Calculated properties

When nantokite (copper(I) chloride) is calculated with revTPSS, the calculated smallest direct gap is 0.590 eV. Measurements on it find a band gap of 3.39 eV (γ). When In2BSb3 (Imm2) (+1.2% uniaxial strain along [001]) is calculated with PBEsol, the density of states within about 0.2 eV of the Fermi energy is 0.084 states/eV per atom, the strain energy is 0.758 meV atom⁻¹ and the tension-positive uniaxial stress is 0.726 GPa. We ran PBE+D3(BJ) on ScGaS3 (P3m1) and found that its V/N is 20.9 Å3/atom. When InBSb2 (P3m1) (at 1.5 GPa) is calculated with r2SCAN+SOC, the V/N is 25.3 Å3/atom. When In2SbBi (R3m) (+1.6% biaxial strain in the (0001) plane) is calculated with PBE+D3(BJ), the V/N is 37.7 Å3/atom. When Fe3Pt5 (Pm) is calculated with PBEsol, the magnetic moment is 1.25 μB per atom. When ordered AlAs0.5Sb0.5 (R3m) (+1.6% biaxial strain in the (0001) plane) is calculated with r²SCAN, the conduction-band effective mass is 0.11 m_0. We ran MACE-MPA-0 (machine-learned potential) on RbKPtI6 (F-43m) and found that its bulk modulus B_0 is 9 GPa. We ran PBEsol on Sr2Cu3O4Cl2 (I4/mmm) and found that its formation energy per atom is -1.58 eV atom⁻¹. When a sheet of SnGeS2TeSe (+1% uniaxial strain in its plane, at right angles to a shortest lattice vector) is calculated with PBE+rVV10L, the electron work function is 5.26 eV. When ScBiAl2O6 (R3) is calculated with PBE, the conduction-band effective mass is 0.83 m_0. When γ-silicon nitride is calculated with PBE (remark: doubtful), the hole effective mass (harmonic mean over directions) is 0.762 m_0. When tavorite LiHFePO5 (spins ferromagnetic) is calculated with r2SCAN0, the magnetic moment is 0.56 μB per atom. When MgZn4S5 (R3m) (-1.5% biaxial strain in the (0001) plane) is calculated with PBEsol, the strain perpendicular to the (0001) plane is 0.999 %. When PdPtF6 (R-3) is calculated with PBEsol, the calculated bandgap energy is 0.00 eV. We ran rev-vdW-DF2 on WMoTe4 (P-6m2) (+3.6% shear strain between [1-100] and [0001]) and found that its strain energy is 2.085 meV atom⁻¹ and its shear stress component is 0.701 GPa. When Fe3Pd2 (I4/mmm) is calculated with PBEsol (remark: doubtful), the magnetic moment is 1.82 μB per atom. We ran PBEsol on aluminum tantalate (I4_1md) and found that its V/N is 10.3 Å3/atom. In the lab, AlTaO4 (C2/m) shows a volume of 11.73 Å³/atom (diffraction). When 1T-palladium ditelluride (at 8 GPa) is calculated with r²SCAN, the lattice constant a is 3.977 Å, the c-axis length is 4.938 Å, the density is 8.876 g/cm^3, the mean nearest-neighbor separation is 2.674 Å, the shortest Te–neighbor distance in the first coordination shell is 2.674 Å and the maximum first-shell bond length around tellurium is 2.674 Å. Measurements on PdTe2 (Cd(OH)2 (C6) type, P-3m1) at ambient pressure find a density of 8.3 g/cm³ (single crystal, X-ray density). Measurements on PdTe2 (merenskyite, P-3m1) at ambient pressure find a = 4.037, c = 5.132 Å. We ran PBEsol on AuCo3In4 (P3m1) and found that its V/N is 17.6 Å3/atom. When ordered In0.5Ga0.5 (Aem2) (+1.2% uniaxial strain along [001]) is calculated with r²SCAN, the maximum first-shell bond length around indium is 3.157 Å and the mean transverse normal strain is -0.357 %. When ordered Si0.5Ge0.5 (P-6m2) is calculated with r²SCAN, the stiffness matrix element C33 is 197.2 GPa, the stiffness matrix element C44 is 52.51 GPa, the isotropic Poisson ratio (VRH) is 0.215, the empirically estimated Vickers hardness is 9.176 GPa, the longitudinal wave speed c_L in a polycrystal is 6.545 km/s and the polycrystalline shear wave velocity is 3.945 km/s. When BaPtSb (P-6m2) is calculated with RPBE (remark: doubtful), the average Fermi velocity is 4.502 10⁵ m/s. When 2H-silicon carbide (-1% biaxial strain in the (0001) plane) is calculated with PBE, the frequency of the lowest Γ-point optical mode (negative values denote imaginary frequencies) is 256.7 cm⁻¹ and the average high-frequency dielectric constant is 7.043. Measurements on unstrained SiC (P63mc) find an electronic permittivity of 6.84 (along c, long-wavelength limit of Cauchy fit to measured indices). When CdIn2HfO6 (P-6m2) is calculated with PBEsol, the formation energy per atom is -1.82 eV atom⁻¹. When HfZr2CN2 (P3m1) is calculated with PBE+rVV10L (remark: doubtful: it includes the strain energy of another functional's geometry), the formation energy per atom is -1.60 eV atom⁻¹. When PbBeSSe (P6_3mc) is calculated with rev-vdW-DF2, the formation energy per atom is -0.59 eV atom⁻¹. We ran HSEsol on Nb2ZrTiO8 (P-42m) (remark: doubtful: the step to a band edge, which was taken from another method's bands, may not hold here) and found that its calculated bandgap energy is 0.00 eV. We ran PBEsol on TaVSe5 (Pm) (remark: doubtful: the result may have an error that comes from the set-up or the analysis) and found that its Se-site bond distance averaged over the first neighbor shell is 2.583 Å. We ran PBEsol on Zr3Tl (Pm-3n) and found that its frequency of the lowest Γ-point optical mode (negative values denote imaginary frequencies) is 76.72 cm⁻¹. When Hg3STe2 (P-3m1) is calculated with PBEsol, the formation energy per atom is -0.04 eV atom⁻¹. We ran SevenNet-0+D3(BJ) (machine-learned potential) on ordered GaAs0.5Sb0.5 (Pmc2_1) and found that its V/N is 25.6 Å3/atom.